Computed values

crystal; symmetry; system; method; remark; result; measured
ordered Sn0.5Ge0.5C3; P-42m; -; DFT-LDA; -; formation energy 1.22 eV per atom; -
C14 Laves phase TiFe2; P63/mmc; -1.6% biaxial strain in the (0001) plane; DFT-LDA; -; "lattice constant a 4.513 Å; lattice constant c 7.659 Å; density 7.844 g/cm³; mean distance to the nearest neighbour 2.375 Å; shortest distance from Ti to its first shell of neighbours 2.655 Å; longest distance from Ti to its first shell of neighbours 2.808 Å"; unstrained TiFe2 (C14 (MgZn2 type), P63/mmc): a = 4.769 Å (298 K)
SnZrO3; P4mm; -; r2SCAN meta-GGA; -; hole mass (harmonic mean over directions) 0.544 m_e; -
PtCu2Al6 intermetallic; P-3m1; -; PET-OMat-S (machine-learned potential); without LO-TO splitting; highest zone-center phonon frequency 283 cm⁻¹; -
niobium molybdenum nitride (NbMoN2); P-6; -1.5% uniaxial strain along [11-20], other dimensions held; DFT (PBEsol); -; "mean distance to the nearest neighbour 2.029 Å; shortest distance from Nb to its first shell of neighbours 2.000 Å; longest distance from Nb to its first shell of neighbours 2.142 Å"; -
TiNiAl2 intermetallic; Pmc21; +1% biaxial strain in the (100) plane; r2SCAN meta-GGA; -; density of states within about 0.2 eV of the Fermi level 0.730 states/eV per atom; -
MnFeNi6; P4/mmm; +1.2% biaxial strain in the (110) plane; MEAM (force field); -; volume 11.4 Å³ per atom; -
SbVS4; P3m1; -1% biaxial strain in the (0001) plane; PBE+D3(BJ); -; volume 19.6 Å³ per atom; -
CuPt-ordered InGaAs2; R3m; +2% biaxial strain in the (0001) plane; PBE+D3(BJ); -; "energy relative to the unstrained cell 7.417 meV/atom; mean in-plane stress, positive in tension 2.332 GPa"; -
InSe (indium monoselenide); I4/mcm; -; MACE-MPA-0 (machine-learned potential); -; volume 29.3 Å³ per atom; -
sodium silver antimonide (NaAg4Sb2); R-3m; -1.5% uniaxial strain along [1-100]; DFT (PBEsol); -; "lattice constant a 4.594 Å; lattice constant c 24.83 Å; density 7.571 g/cm³; mean distance to the nearest neighbour 2.842 Å; shortest distance from Ag to its first shell of neighbours 2.750 Å; longest distance from Ag to its first shell of neighbours 3.525 Å"; -
HfO2 (hafnia); Pca21; -; DFT (PBE); -; calculated band gap 4.47 eV; HfO2 (phase not stated): band gap 5.9 eV
platinum sulfide (Pt3S4); Fd-3m; -; DFT (PBEsol); -; formation energy -0.37 eV per atom; -
ordered YSc2.5Ga0.5N4; P4/mmm; -2% biaxial strain in the (001) plane; DFT (PBEsol); without LO-TO splitting; highest zone-center phonon frequency 601 cm⁻¹; -
PtSeTe; P-3m1; P-3m1 order with 25% unlike pairs; optB88-vdW; doubtful: it includes the strain energy of another functional's geometry; energy relative to the P-3m1 order with 50% unlike pairs 8.837 meV/atom; -
ordered In1.5Al0.5O3; R3; +1.6% biaxial strain in the (0001) plane; DFT (PBEsol); -; mean electron effective mass 0.19 electron masses; -
MnMg2In intermetallic; Fm-3m; -; DFT (PBE); -; bulk modulus 48 GPa; -
ordered CdSe0.5S0.25Te0.25; Pmm2; +1.5% uniaxial strain along [100]; PET-OMAD-S (machine-learned potential); -; "energy relative to the unstrained cell 0.911 meV/atom; uniaxial stress, positive in tension 0.671 GPa"; -
gold sulfide (Au8S); Immm; started as Imm2; PET-OMAD-S (machine-learned potential); -; energy relative to the Immm structure 0.000 meV/atom; -
ordered GaAs0.5Sb0.5; P3m1; +3% biaxial strain in the (0001) plane, other dimensions held; PBE+D3(BJ); -; "energy relative to the unstrained cell 18.55 meV/atom; mean in-plane stress, positive in tension 3.699 GPa"; -
zincblende silicon carbide; -; -2% biaxial strain in the (001) plane; HSE06@PBE; -; calculated band gap 2.06 eV; unstrained SiC (F-43m): band gap 2.3 eV
Cd3In2GeO8; Cm; -; SevenNet-0+D3(BJ) (machine-learned potential); -; formation energy -1.41 eV per atom; -
Ag2Se (silver(I) selenide); Pn-3m; -; MACE-MPA-0 (machine-learned potential); -; volume 31.4 Å³ per atom; Ag2Se (P212121): volume 19.86 Å³/atom (290 K, diffraction)
MgLiSn; F-43m; -; DFT (PBE); -; "density of states within about 0.2 eV of the Fermi level 0.443 states/eV per atom; mean Fermi velocity 8.290 10⁵ m/s; shear modulus (Hill average) 13.19 GPa; Young's modulus (Hill average) 34.99 GPa; elastic constant C11 48.43 GPa; elastic constant C12 26.21 GPa"; -